SiO2 (Fddd); PBEsol; lattice parameter a: 4.754 Å; cell parameter along the b axis: 9.536 Å; cell length c: 14.85 Å; ρ: 2.371 g/cc; average nearest-neighbor distance ⟨d<sub>NN</sub>⟩: 1.624 Å; vs measured: SiO2 (amorphous, fused quartz glass): density = 2.2 g/cm³ (293 K)
NiGe<sub>2</sub> (Cmce, no. 64), biaxially strained by -1% in the (001) plane; r2SCAN; lattice parameter a: 10.72 Å; cell parameter along the b axis: 5.678 Å; cell length c: 5.764 Å; ρ: 7.718 g/cc; average nearest-neighbor distance ⟨d<sub>NN</sub>⟩: 2.475 Å; minimum first-shell coordination distance d<sub>min</sub> of Ge: 2.467 Å; vs measured: NiGe2 (Cmce): a = 10.83, b = 5.763, c = 5.762 Å (on the paper's own axes)
Al<sub>6</sub>Mn<sub>2</sub>Mo<sub>3</sub> (P-1, no. 2); PBE; lattice parameter a: 3.794 Å; cell parameter along the b axis: 4.860 Å; cell length c: 9.974 Å
CoCdCl<sub>4</sub> (C2/m, no. 12), biaxially strained by -1.2% in the (100) plane; rev-vdW-DF2; lattice parameter a: 11.69 Å; cell parameter along the b axis: 3.616 Å; cell length c: 6.404 Å; ρ: 3.911 g/cc; average nearest-neighbor distance ⟨d<sub>NN</sub>⟩: 2.471 Å; minimum first-shell coordination distance d<sub>min</sub> of Co: 2.438 Å
GaCo<sub>3</sub>NbTa (P-6m2, no. 187), uniaxially strained by -2.4% along [0001]; PBE; lattice parameter a: 4.944 Å; cell length c: 7.488 Å; ρ: 10.90 g/cc; average nearest-neighbor distance ⟨d<sub>NN</sub>⟩: 2.481 Å; minimum first-shell coordination distance d<sub>min</sub> of Ga: 2.390 Å; longest center-to-vertex distance in the Ga coordination polyhedron: 2.392 Å
Ru<sub>4</sub>GeSi<sub>3</sub> (R3, no. 146), biaxially strained by +1.5% in the (0001) plane; r2SCAN; lattice parameter a: 6.785 Å; cell length c: 8.222 Å; ρ: 8.528 g/cc; average nearest-neighbor distance ⟨d<sub>NN</sub>⟩: 2.407 Å; minimum first-shell coordination distance d<sub>min</sub> of Si: 2.405 Å; longest center-to-vertex distance in the Si coordination polyhedron: 3.002 Å
NbVN2 (Pmm2); PBEsol; lattice parameter a: 2.842 Å; cell parameter along the b axis: 5.491 Å; cell length c: 9.805 Å; ρ: 7.460 g/cc; average nearest-neighbor distance ⟨d<sub>NN</sub>⟩: 2.101 Å; minimum first-shell coordination distance d<sub>min</sub> of Nb: 2.134 Å
rhombohedral perovskite AlLaO<sub>3</sub>; PBE; lattice parameter a: 5.411 Å; cell length c: 13.19 Å; ρ: 6.373 g/cc; average nearest-neighbor distance ⟨d<sub>NN</sub>⟩: 2.036 Å; vs measured: a = 3.793 Å (perovskite, pseudocubic perovskite cell), density = 6.51 g/cm³ (pseudocubic perovskite, single crystal, 298 K)
TaScMg<sub>2</sub> (Pmm2, no. 25), biaxially strained by -1% in the (001) plane; PBEsol; lattice parameter a: 2.872 Å; cell parameter along the b axis: 5.222 Å; cell length c: 5.328 Å; ρ: 5.704 g/cc; average nearest-neighbor distance ⟨d<sub>NN</sub>⟩: 2.872 Å; minimum first-shell coordination distance d<sub>min</sub> of Ta: 2.872 Å
GaLiSSe (P3m1, no. 156); PBE+D3(BJ); lattice parameter a: 3.862 Å; cell length c: 12.94 Å; ρ: 3.729 g/cc; average nearest-neighbor distance ⟨d<sub>NN</sub>⟩: 2.404 Å; minimum first-shell coordination distance d<sub>min</sub> of Ga: 2.442 Å; longest center-to-vertex distance in the Ga coordination polyhedron: 2.501 Å
Ti<sub>2</sub>CaGeO<sub>6</sub> (Fm-3m, no. 225), 6 GPa; PBEsol; lattice parameter a: 7.610 Å; ρ: 4.588 g/cc; average nearest-neighbor distance ⟨d<sub>NN</sub>⟩: 2.060 Å; minimum first-shell coordination distance d<sub>min</sub> of Ge: 2.691 Å; longest center-to-vertex distance in the Ge coordination polyhedron: 2.691 Å; volume change: -2.877 %
Li3Ag2CrF8 (R-3m); PBE+U; lattice parameter a: 6.255 Å; cell length c: 16.53 Å
MoTi<sub>3</sub>Si<sub>3</sub>Ge (Pmm2, no. 25), biaxially strained by +2.4% in the (100) plane; r2SCAN; lattice parameter a: 3.456 Å; cell parameter along the b axis: 4.568 Å; cell length c: 7.678 Å; ρ: 5.431 g/cc; average nearest-neighbor distance ⟨d<sub>NN</sub>⟩: 2.568 Å; minimum first-shell coordination distance d<sub>min</sub> of Mo: 2.577 Å
CoMnEuAs<sub>2</sub> (I-4m2, no. 119); PBEsol; lattice parameter a: 3.930 Å; cell length c: 10.53 Å; ρ: 8.492 g/cc; average nearest-neighbor distance ⟨d<sub>NN</sub>⟩: 2.462 Å; minimum first-shell coordination distance d<sub>min</sub> of Eu: 3.132 Å; longest center-to-vertex distance in the Eu coordination polyhedron: 3.284 Å
Sn<sub>2</sub>CuAg<sub>5</sub> (Pm, no. 6); PBEsol; lattice parameter a: 5.046 Å; cell parameter along the b axis: 4.705 Å; cell length c: 5.892 Å; ρ: 9.977 g/cc; average nearest-neighbor distance ⟨d<sub>NN</sub>⟩: 2.849 Å; cell angle beta (conventional cell): 90.34 °
NbOBrI, 2D sheet; PBE; lattice parameter a: 3.933 Å; cell parameter along the b axis: 7.258 Å; thickness between the outermost atoms: 4.592 Å
ZrWSeTe<sub>3</sub> (P3m1, no. 156), uniaxially strained by -2.25% along [1-100]; rev-vdW-DF2; lattice parameter a: 3.602 Å; cell length c: 13.85 Å; ρ: 7.747 g/cc; average nearest-neighbor distance ⟨d<sub>NN</sub>⟩: 2.739 Å; minimum first-shell coordination distance d<sub>min</sub> of Te: 2.741 Å; longest center-to-vertex distance in the Te coordination polyhedron: 2.943 Å
RuPb2TaO6 (Fm-3m); PBE; lattice parameter a: 8.068 Å; ρ: 10.02 g/cc; average nearest-neighbor distance ⟨d<sub>NN</sub>⟩: 2.174 Å; minimum first-shell coordination distance d<sub>min</sub> of Pb: 2.852 Å; longest center-to-vertex distance in the Pb coordination polyhedron: 2.852 Å
Sn<sub>2</sub>LaKO<sub>6</sub> (P4/mmm, no. 123); r2SCAN; lattice parameter a: 4.055 Å; cell length c: 8.167 Å; ρ: 6.325 g/cc; average nearest-neighbor distance ⟨d<sub>NN</sub>⟩: 2.186 Å; minimum first-shell coordination distance d<sub>min</sub> of K: 2.867 Å; longest center-to-vertex distance in the K coordination polyhedron: 3.062 Å
W3MoS8 (Pmm2), -3.6% biaxial strain in the (010) plane; PBE+D3(BJ); lattice parameter a: 3.038 Å; cell parameter along the b axis: 12.26 Å; cell length c: 5.263 Å; ρ: 7.655 g/cc; average nearest-neighbor distance ⟨d<sub>NN</sub>⟩: 2.384 Å; minimum first-shell coordination distance d<sub>min</sub> of Mo: 2.380 Å
Co<sub>4</sub>GeSi<sub>3</sub> (R3, no. 146), biaxially strained by +0.5% in the (0001) plane; r2SCAN; lattice parameter a: 6.285 Å; cell length c: 7.685 Å; ρ: 7.439 g/cc; average nearest-neighbor distance ⟨d<sub>NN</sub>⟩: 2.311 Å; minimum first-shell coordination distance d<sub>min</sub> of Co: 2.302 Å; longest center-to-vertex distance in the Co coordination polyhedron: 2.765 Å
Ti<sub>3</sub>C<sub>2</sub>Si MAX phase; PBE; lattice parameter a: 3.072 Å; cell length c: 17.73 Å; ρ: 4.485 g/cc; average nearest-neighbor distance ⟨d<sub>NN</sub>⟩: 2.210 Å; vs measured: a = 3.068 Å, density = 4.53 g/cm³ (theoretical (full) density)
VNbO<sub>4</sub> (I4<sub>1</sub>md, no. 109), uniaxially strained by -4.5% along [001]; PBEsol; lattice parameter a: 6.712 Å; cell length c: 5.622 Å; ρ: 5.451 g/cc; average nearest-neighbor distance ⟨d<sub>NN</sub>⟩: 1.950 Å; minimum first-shell coordination distance d<sub>min</sub> of V: 1.947 Å; longest center-to-vertex distance in the V coordination polyhedron: 1.961 Å
1T-HfSe<sub>2</sub>; r²SCAN+D3(BJ); lattice parameter a: 3.752 Å; cell length c: 6.209 Å; ρ: 7.383 g/cc; average nearest-neighbor distance ⟨d<sub>NN</sub>⟩: 2.667 Å; minimum first-shell coordination distance d<sub>min</sub> of Se: 2.667 Å; longest center-to-vertex distance in the Se coordination polyhedron: 2.667 Å; vs measured: a = 3.76 Å (1T, single crystal, 20 K, electron diffraction in EELS spectrometer), density = 7.46 g/cm³